In the lab, NaCl (NaCl structure, Fm-3m) shows a band gap of 8.5 eV (approximate value). HSE06 hybrid DFT gives sodium chloride (NaCl) (space group R3m) a calculated direct band gap of 6.228 eV.

PBEsol0 gives BeCd3TeS3 (space group Amm2) a calculated direct band gap of 2.537 eV and a median photon energy of the optical transitions of 7.021 eV.

MN12-SX predicts that C6H6N2OSe2 (space group P21) (on the lattice of C6H6N2OS2) has a calculated direct band gap of 1.988 eV.

HSE06 hybrid DFT gives B5NPAs3 (space group Imm2) a calculated direct band gap of 1.113 eV.

Experiment gives Ne (Fm-3m) a band gap of 21.58 eV (at an unstated temperature, by optical transmission, on a film). HSE06+D3 gives neon (Ne) (space group Fm-3m) (remark: doubtful: the pseudopotential, basis or grid may have caused an error) a calculated direct band gap of 14.71 eV, a directional harmonic mean hole mass ⟨1/mh*⟩⁻¹ of 5.473 m₀, a VRH shear modulus G of 2.28 GPa, a Hill-averaged Young's modulus of 5.94 GPa, a single-crystal elastic constant C11 of 6.92 GPa and a single-crystal elastic constant C12 of 4.02 GPa.

HSE06 hybrid DFT gives CsGeSbCl6 (space group P312) (on the lattice of CsGeSbBr6) a calculated direct band gap of 3.574 eV.

HSE06+D3 gives WMo3Se8 (space group P-6m2) a calculated direct band gap of 1.815 eV and a directional harmonic mean hole mass ⟨1/mh*⟩⁻¹ of 0.942 m₀.

r2SCAN meta-GGA predicts that cesium uranate (Cs2UO4) (space group I4/mmm) has a calculated direct band gap of 2.085 eV.

HSE06+D3(BJ) gives C4H11NO2Te (space group Pmn21) (at 6 GPa) a calculated direct band gap of 3.753 eV.

Experimentally, Cs2HgSe2 (Pbam) has an optical gap of 3.0 eV (at an unstated temperature, by diffuse reflectance, on a powder). HSEsol predicts that Cs2HgSe2 (space group C2/m) has a calculated direct band gap of 2.562 eV.

DD-r2SCANH gives face-centered cubic Rn (started as fcc) a calculated direct band gap of 8.275 eV.

Experiment gives unstrained Bi2O3 (β, tetragonal, P-421c) a band gap of 2.58 eV. GGA-PBEsol gives Bi2O3 (space group P31c) (-3.6% biaxial strain in the (0001) plane, other dimensions held) a calculated direct band gap of 1.403 eV.